Calculated properties

DFT (r2SCAN) run on lithium aluminium oxide (C2/m) finished: calculated electronic band gap = 7.15 eV
DFT (r2SCAN) run on BeH(NH2) (I212121) finished: calculated electronic band gap = 5.39 eV
hybrid DFT (HSE06) run on CuSeS (P213) finished: calculated electronic band gap = 0.00 eV; vs measured: CuSeS (phase not stated): band gap 0 eV (a metal, no gap)
r2SCAN+rVV10 run on NbO2Cl (Cmcm) finished: calculated electronic band gap = 1.87 eV
r2SCAN+rVV10 run on RbNaMn2O4 (Pmmn) finished: calculated electronic band gap = 1.85 eV
hybrid DFT (HSE06) run on samarium sesquioxide (C2/m) (remark: 4f levels left out) finished: calculated electronic band gap = 5.26 eV; vs measured: Sm2O3 (B-form, C2/m): optical gap 5.04 eV (film, 298 K, UV absorption edge)
r2SCAN+U run on CuCrCl4F (C2/c) finished: calculated electronic band gap = 1.28 eV
hybrid DFT (HSE06) run on Cs2PbSnI6 (R3) finished: calculated electronic band gap = 3.31 eV; vs measured: CsPb0.5Sn0.5I3 (alloy, Pnma): band gap 1.34 eV (film, optical absorption)